Compound & Symmetry & System & lab value & Functional & Remark & Result \\
\hline
magnesium arsenide & Pn-3m & +1.6% equibiaxial strain in (001) & unstrained Mg3As2 (cubic, Ia-3): density 3.148 g/cm³ (298 K) & DFT-r2SCAN & - & ρ_calc 3.091 g cm⁻³; mean nearest-neighbor separation 2.689 Å; minimum first-shell coordination distance d_min of As 2.689 Å; maximum distance from As to its first-shell neighbors 2.689 Å; out-of-plane strain ε_⊥ for the (001) orientation -0.947 % \\
rutile germanium dioxide & - & - & volume 9.26 Å³/atom (diffraction) & DFT (LDA) & - & V/N 9.4 Å³ per atom \\
HfO6Pb2Ti & Pmm2 & -3% equibiaxial strain in (001) & - & SevenNet-l3i5 (machine-learned potential) & - & elastic strain energy 8.615 meV atom⁻¹; avg. in-plane stress (+ = tension) -2.284 GPa \\
zincblende aluminum phosphide & - & - & microindentation hardness 5.5 GPa, Debye temperature 687 K (300 K) & PBE+D3(BJ) & - & Hill-averaged Poisson ratio 0.274; Vickers hardness (empirical model) 7.146 GPa; aggregate compressional wave velocity V_P 7.992 km/s; aggregate shear-wave velocity V_S 4.461 km/s; θ_D from elastic constants 542.6 K \\
WC-type molybdenum phosphide & - & - & a = 3.23, c = 3.207 Å (WC type, hexagonal), density 7.34 g/cm³ (hexagonal, 298 K) & DFT-PBE & - & a-axis length 3.241 Å; unit cell dimension c 3.195 Å; ρ_calc 7.251 g cm⁻³; mean nearest-neighbor separation 2.460 Å; minimum first-shell coordination distance d_min of Mo 2.460 Å; maximum distance from Mo to its first-shell neighbors 2.460 Å \\
half-Heusler PdSbSc & - & - & - & DFT-PBE & - & Hill-averaged Poisson ratio 0.301; aggregate compressional wave velocity V_P 4.787 km/s; aggregate shear-wave velocity V_S 2.553 km/s; θ_D from elastic constants 305.0 K \\
CdS6Sn5 & Pm & - & - & DFT (LDA) & - & reciprocal of the direction-averaged inverse hole effective mass 0.413 m0 \\
PdSe2 & Pa-3 & started as Pbca & - & DFT (LDA) & - & ΔE_f -0.31 eV atom⁻¹ \\
W7Mo & C2/m & +1.2% biaxial strain in the (001) plane & - & DFT-r2SCAN & - & maximum distance from W to its first-shell neighbors 2.774 Å; out-of-plane strain ε_⊥ for the (001) orientation -0.938 % \\
Sb3ScSeTe5 & Cm & - & - & MACE-MPA-0+D3(BJ) (machine-learned potential) & doubtful: it relaxed to a cell whose proportions differ from the given one's by over 8% & ΔE_f -0.38 eV atom⁻¹ \\
Ge2PdPt2RuSi2 & Pm & - & - & DFT-PBE & doubtful: it includes the strain energy of another functional's geometry & ΔE_f -0.52 eV atom⁻¹ \\
CrN3NbTi & P-3m1 & P-3m1 ordering, 33% unlike pairs & - & DFT-PBEsol & doubtful & total magnetic moment per atom 0.37 μ_B/atom \\
GeNi3PtSi3 & Pm & - & - & DFT (LDA) & - & DOS near E_F (about ±0.2 eV) 0.331 states/eV per atom \\
Cu2Sb2Sr & P4/nmm & - & - & PET-OMAD-S (machine-learned potential) & - & V/N 21.7 Å³ per atom \\
PtS2 & P-3m1 & - & - & optB88-vdW & doubtful: it relaxed to a cell whose proportions differ from the given one's by over 8% & stiffness matrix element C33 29.81 GPa; stiffness matrix element C44 24.82 GPa \\
Na3AsS3 & R3c & - & - & DFT-PBEsol & - & lowest zone-center optical phonon frequency (negative if imaginary) 72.62 cm-1; direction-averaged optical dielectric constant 4.854; orientationally averaged refractive index in the long-wavelength limit 2.203; birefringence n_∥ − n_⊥ relative to the optic axis -0.096 \\
ordered Ga0.2Al0.8P & Imm2 & - & - & DFT-r2SCAN & doubtful & effective mass of electrons 0.33 m0 \\
hexagonal gallium nitride & - & +1.2% equibiaxial strain in (11-20) & unstrained GaN (wurtzite, P63mc): band gap 3.4 eV (at Γ) & GW (G0W0@PBE) & - & theoretical E_gap 2.58 eV \\
CHf3N4Zr2 & Immm & - & - & DFT-PBEsol & - & DOS near E_F (about ±0.2 eV) 0.293 states/eV per atom \\
MgCd3Cu2O6 & P3m1 & - & - & WC & - & V/N 13.4 Å³ per atom \\
hexavanadium tridecaoxide & C2/m & - & volume 11.49 Å³/atom (diffraction) & CHGNet 0.3.0 (machine-learned potential) & - & V/N 12.1 Å³ per atom \\
alpha-Si3N4 & P31c & -3.6% biaxial strain in the (0001) plane & unstrained Si3N4 (α, P31c): static permittivity 7.68 (CVD, at 35 GHz, density 3.15 g/cm3) & DFT-PBEsol & - & static k value 8.3 \\
LaNdO3 & P3m1 & - & - & DFT-PBE & - & a-axis length 3.873 Å; unit cell dimension c 6.156 Å; ρ_calc 6.878 g cm⁻³; mean nearest-neighbor separation 2.398 Å; minimum first-shell coordination distance d_min of O 2.307 Å; maximum distance from O to its first-shell neighbors 2.751 Å \\
AlBGaN3 & P3m1 & at 3 GPa & - & LAK & - & effective mass of electrons 0.42 m0 \\